Calculated properties

Crystal & Symmetry & System & Functional & Result & measured \\
\hline
Pb$_{2}$SeTe & Pmn2$_{1}$ & - & GW (G₀W₀@HSE06) & computed min. direct gap 0.994 eV & PbSe0.5Te0.5 (alloy, Fm-3m): band gap 0.3 eV (300 K, optical gap) \\
AuTaBr6 & R-3 & - & HSE06 & computed min. direct gap 1.776 eV & - \\
SiO$_{2}$ & Ama2 & 12 GPa & r²SCAN0 & computed min. direct gap 9.612 eV & SiO2 (P42/mnm) at ambient pressure: optical gap 8.75 eV (single crystal, 290 K, optical absorption threshold) \\
Al$_{2}$Ga$_{2}$B$_{3}$As$_{7}$ & R3m & +3% equibiaxial strain in (0001), other strain components zero & HSE06 & computed min. direct gap 0.787 eV; E$_{strain}$ 21.19 meV atom⁻¹; average in-plane normal stress (+ tensile, − compressive) 5.735 GPa & - \\
AlIn$_{5}$As$_{2}$P$_{4}$ & P1 & +1% equibiaxial strain in (010), other strain components zero & HSE06 & computed min. direct gap 1.356 eV; directionally averaged hole effective mass (harmonic mean) 0.224 m₀; E$_{strain}$ 2.436 meV atom⁻¹; average in-plane normal stress (+ tensile, − compressive) 1.496 GPa & - \\
MgZnSn2P4O16 & C2/m & +3% biaxial strain in the (001) plane & HSE06 & computed min. direct gap 4.669 eV & - \\
Hg$_{2}$MgSTe$_{2}$ & Cm & 1 GPa & HSE06 & computed min. direct gap 0.895 eV & - \\
RbIBr2 & R-3m & - & r²SCANh+SOC & computed min. direct gap 2.932 eV & - \\
Mg2HgSSe2 & Cmc21 & - & optB88-vdW & computed min. direct gap 1.536 eV & - \\
KHCl$_{2}$ & P2$_{1}$/m & - & r²SCAN+rVV10 & computed min. direct gap 5.976 eV & - \\
Zn$_{4}$RbAs$_{3}$ & P4/mmm & - & HSE06 & computed min. direct gap 0.659 eV & band gap 0.58 eV (polycrystal, Arrhenius fit of intrinsic resistivity above 595 K) \\
NaLiPb2Cl6 & R3 & on the lattice of NaLiSn2Cl6 & HSE06 & computed min. direct gap 5.080 eV; directionally averaged hole effective mass (harmonic mean) 1.606 m₀ & - \\